Computed values

AlInZn$_{2}$O$_{5}$ (#194), biaxial ε$_{∥}$ = +1%, (0001) plane
functional: MACE-MPA-0 (machine-learned potential)
volume: 12.0 Å³ per atom

beta-SnS (#63), +1.2% uniaxial strain parallel to [001]
functional: LDA
volume: 22.7 Å³ per atom
experiment: unstrained SnS (Pnma): volume 24.19 Å³/atom (diffraction)

TaHfO$_{4}$ (#166), -0.5% uniaxial strain parallel to [0001]
functional: PBEsol
volume: 10.4 Å³ per atom

Sn$_{2}$Ge$_{3}$SiN$_{8}$ (#12)
functional: PBEsol
volume: 10.7 Å³ per atom

α-MgH2 (P42/mnm)
functional: MS2
volume: 10.0 Å³ per atom
experiment: volume 10.27 Å³/atom (diffraction)

L21 FeRu$_{2}$Si
functional: r2SCAN
volume: 12.7 Å³ per atom

Hf$_{3}$GeO$_{8}$ (#65), under 3 GPa pressure
functional: PBEsol
volume: 10.1 Å³ per atom

tetragonal BiOCl, +2% uniaxial strain parallel to [001]
functional: PBE+D3(BJ)
volume: 18.9 Å³ per atom
experiment: unstrained BiOCl (P4/nmm): volume 18.59 Å³/atom (diffraction)

CuNi$_{2}$Co (#10), -2.4% uniaxial strain parallel to [010]
functional: PBEsol
volume: 10.5 Å³ per atom

ordered In$_{0.5}$Al$_{0.5}$P (#115), biaxial ε$_{∥}$ = -1%, (001) plane
functional: rVV10
volume: 23.5 Å³ per atom

SnMg$_{2}$SiN$_{4}$ (#82), -0.75% uniaxial strain parallel to [100]
functional: PET-OMat-S+D3(BJ) (machine-learned potential)
volume: 12.2 Å³ per atom

WNbGe$_{2}$Si$_{2}$ (#38)
functional: PET-OMat-S (machine-learned potential)
volume: 15.1 Å³ per atom

AlIn$_{2}$BP$_{4}$ (#8)
functional: PET-OMAD-S (machine-learned potential)
volume: 20.2 Å³ per atom

AlCu$_{2}$Ag (#216)
functional: PET-OMat-S (machine-learned potential)
volume: 14.0 Å³ per atom

Mg4SiGe (P4/mmm), -3% uniaxial strain along [100]
functional: r2SCAN+D3(BJ)
volume: 20.5 Å³ per atom

B2 RhY (#221)
functional: PW91
volume: 20.1 Å³ per atom
experiment: volume 19.77 Å³/atom (diffraction)

LuLaO$_{3}$ (#156), biaxial ε$_{∥}$ = -1.2%, (0001) plane
functional: PBE
volume: 14.6 Å³ per atom

Y$_{2}$O$_{3}$ (#60)
functional: PET-MAD-S 1.6+D3(BJ) (machine-learned potential)
volume: 14.0 Å³ per atom
experiment: Y2O3 (Ia-3): volume 14.87 Å³/atom (diffraction)

SnCdCu$_{2}$O$_{4}$ (#12)
functional: MACE-MPA-0+D3(BJ) (machine-learned potential)
volume: 14.3 Å³ per atom

HfZrSr$_{2}$O$_{6}$ (#87), biaxial ε$_{∥}$ = +3%, (110) plane
functional: PET-OMat-S (machine-learned potential)
volume: 14.7 Å³ per atom

Ni$_{2}$PtPdSi$_{4}$ (#6), +1.5% uniaxial strain parallel to [010]
functional: r2SCAN
volume: 13.6 Å³ per atom

AlGaO$_{3}$ (#167)
functional: PBEsol
volume: 9.2 Å³ per atom

cubic perovskite SnCaO$_{3}$, under 10 GPa pressure
functional: PW91
volume: 12.5 Å³ per atom
experiment: SnCaO3 (Pm-3m) at ambient pressure: volume 10.97 Å³/atom (diffraction)

Nb2S3Se (P3m1)
functional: PBE+D3(BJ)
volume: 19.3 Å³ per atom

shandite-type Tl$_{2}$Ni$_{3}$S$_{2}$, biaxial ε$_{∥}$ = -3%, (10$\bar{1}$0) plane
functional: PBEsol
volume: 16.1 Å³ per atom

Al$_{3}$Ga$_{4}$P$_{7}$ (#160), R3m-ordered, unlike-pair fraction 43%
functional: PBE
volume: 20.9 Å³ per atom

Hf3NbS8 (P2/m), -1.5% uniaxial strain along [010]
functional: PBE+D3(BJ)
volume: 20.4 Å³ per atom

MgNb3 (Pm-3n)
functional: PET-OMat-S (machine-learned potential)
volume: 18.7 Å³ per atom

galena (PbS)
functional: rev-vdW-DF2
volume: 26.5 Å³ per atom
experiment: volume 25.98 Å³/atom (200 K, diffraction)

Nb (Fm-3m)
functional: PBE
volume: 18.7 Å³ per atom
experiment: Nb (Im-3m): volume 18.56 Å³/atom (diffraction)

wolframite-type TaScO$_{4}$ (#13), -1% uniaxial strain parallel to [100]
functional: PET-OMat-S (machine-learned potential)
volume: 11.9 Å³ per atom

ordered Bi$_{2}$Se$_{1.5}$Te$_{1.5}$ (#6), biaxial ε$_{∥}$ = +1%, (001) plane
functional: SevenNet-0+D3(BJ) (machine-learned potential)
volume: 29.8 Å³ per atom